Formula & Space group & System & Functional & Remark & Result & lab value \\
\hline
Rb6OBr4 & R-3c & on the lattice of Cs6OBr4 & PBE & - & average nearest-neighbor distance 3.113 Å; mean distance between the Rb site and its first-shell neighbors 2.784 Å & - \\
S & P3121 & - & PBEsol & - & lowest optical-branch frequency at the BZ center (negative for an imaginary mode) 112.4 cm^-1; ε$_{∞}$ (isotropic average) 5.789; static refractive index n(0) averaged over directions 2.406; birefringence n$_{∥}$ − n$_{⊥}$ relative to the optic axis 0.869 & S (Fddd): size of the birefringence 0.291 (at 589 nm); S (α, orthorhombic, Fddd): refractive index 2.0377 (at 589 nm, orthorhombic) \\
ZnO & R$\bar{3}$m, no. 166 & in the NiO lattice & PBE & doubtful & hole effective mass (harmonic mean over directions) 0.749 m0 & unstrained ZnO (wurtzite, P63mc): hole mass 0.59 m_e (single value) \\
BiSbSeTe$_{2}$ & - & atomically thin sheet, uniaxially strained in-plane by +1.5%, normal to a shortest lattice vector & PBEsol & - & m$_{e}$* 0.09 m0 & - \\
2H-CrSe$_{2}$ & - & under biaxial strain of -1% in the (0001) plane & GW (G0W0@PBE) & - & calculated minimum direct energy gap 1.032 eV & CrSe2 (1H (trigonal prismatic) monolayer, P63/mmc): band gap 0.75 eV (monolayer, film, nanostructure, scanning tunneling spectroscopy) \\
Zr$_{2}$TiGeO$_{8}$ & Cm, no. 8 & pressure: 5 GPa & r2SCAN & - & calculated minimum direct energy gap 4.022 eV & - \\
Ge5SnSiC5 & Pm & +1% uniaxial strain along [010], other dimensions held & PBEsol & - & average nearest-neighbor distance 1.935 Å; smallest first-neighbour distance of carbon 1.560 Å; longest C–neighbour distance in the first coordination sphere 2.099 Å & - \\
Ca3Ga & Fm-3m & at 4 GPa & BLYP & - & calculated bandgap 0.0 eV & - \\
BaSrNb2O6 & P4/mmm & +3% biaxial strain in the (100) plane & PBE & - & volume per atom 14 Å³ per atom & - \\
In$_{4}$GaAlSb$_{6}$ & Cm, no. 8 & +2% uniaxial deformation along [100] & PET-OMat-S+D3(BJ) (machine-learned potential) & - & strain energy per atom 1.484 meV/atom; tension-positive uniaxial stress 0.743 GPa & - \\
Ag$_{3}$P & Pmm2, no. 25 & - & rSCAN & doubtful & average v$_{F}$ 8.022 10⁵ m/s & - \\
Al$_{4}$P$_{3}$N & P$\bar{4}$3m, no. 215 & - & r2SCAN & - & calculated bandgap 0.9 eV & - \\
alpha-quartz SiO$_{2}$ & - & under biaxial strain of -1% in the (0001) plane & r2SCAN & doubtful: the differences between the cells may be largely numerical noise or rounding & hole effective mass (harmonic mean over directions) 3.304 m0 & - \\
Zn$_{6}$S$_{5}$Se & P3m1, no. 156 & - & LDA & - & calculated minimum direct energy gap 1.611 eV & - \\
HfSnS4 & Pc & - & PBEsol & - & hole effective mass (harmonic mean over directions) 0.520 m0 & - \\
YSc$_{4}$InN$_{6}$ & C2, no. 5 & - & r2SCAN & - & m$_{e}$* 0.36 m0 & - \\
ordered CdSe$_{0.2}$Te$_{0.8}$ & R3m, no. 160 & under biaxial strain of -1.6% in the (0001) plane & PBEsol & - & volume per atom 32 Å³ per atom & - \\
Hf$_{4}$NbN$_{5}$ & I4/mmm, no. 139 & under biaxial strain of -1.2% in the (100) plane & PBE & - & volume per atom 11 Å³ per atom & - \\
Cu3PS4 & Pmn21 & +6.75% shear strain between [100] and [001] & r2SCAN & - & calculated minimum direct energy gap 1.411 eV & - \\
4H-GaN & P6$_{3}$mc, no. 186 & initial space group P63mc & GW (G0W0@PBE) & - & calculated bandgap 2.0 eV & GaN (wurtzite, P63mc): band gap 3.44 eV (300 K) \\
Ta6CN5 & P2/m & at 1.5 GPa & PBEsol & - & electronic DOS in a window of about ±0.4 eV centered on the Fermi energy 0.376 states/eV per atom & - \\
Ni12LiAl3 & P4/mmm & - & PBE & - & volumetric mass density 7.311 g/cm³; average nearest-neighbor distance 2.507 Å; cell parameter a 3.567 Å; lattice parameter c 14.14 Å; average Li-site bond length (12 nearest neighbors) 2.501 Å & - \\
Ba$_{2}$TiRuO$_{6}$ & P4/mmm, no. 123 & ε$_{biax}$ = -1.5% in the (001) plane, all other strains zero & PBE & doubtful & net spin moment 0.0 μB per atom & - \\
GeSb$_{2}$Te$_{4}$ & R3m, no. 160 & - & r2SCAN+rVV10 & - & volume per atom 31 Å³ per atom & - \\
MnO$_{2}$ & P4$_{2}$nm, no. 102 & - & PBE & - & m$_{e}$* 1.36 m0 & - \\
Zn$_{4}$Bi$_{2}$S & P4/mmm, no. 123 & - & PBE & - & volumetric mass density 6.628 g/cm³; average nearest-neighbor distance 2.789 Å; cell parameter a 5.660 Å; lattice parameter c 5.564 Å; average Bi-site bond length (6 nearest neighbors) 2.814 Å & - \\
Nb$_{4}$CN$_{3}$ & P3m1, no. 156 & - & LDA & - & enthalpy of formation -1.2 eV per atom & - \\
ZnGeN$_{2}$ & R3m, no. 160 & in the ZnSiN$_{2}$ lattice & AM05 & without LO-TO splitting & highest optical phonon frequency at Γ 862 cm^-1 & unstrained ZnGeN2 (Pna21): highest zone-centre phonon 785.9 cm⁻¹ (single crystal, polarized micro-Raman) \\
HfTi$_{2}$SiO$_{8}$ & Pm, no. 6 & -1.5% uniaxial deformation along [010] & PBEsol & - & volume per atom 10 Å³ per atom & - \\
CsCu$_{2}$Br$_{3}$ & Cmcm, no. 63 & - & WC & doubtful: it relaxed to a cell whose proportions differ from the given one's by over 8% & calculated minimum direct energy gap 1.711 eV & optical gap 3.89 eV (powder, photoluminescence excitation peak at room temperature) \\
Li$_{3}$Al$_{2}$Bi$_{2}$ & C2/m, no. 12 & - & SevenNet-0 (machine-learned potential) & - & volume per atom 23 Å³ per atom & - \\
rutile HfO$_{2}$ & P4$_{2}$/mnm, no. 136 & under biaxial strain of +2.4% in the (001) plane & PBE & - & lowest optical-branch frequency at the BZ center (negative for an imaginary mode) 94.22 cm^-1; ε$_{∞}$ (isotropic average) 4.618 & unstrained HfO2 (phase not stated): electronic permittivity 4 (from refractive index squared) \\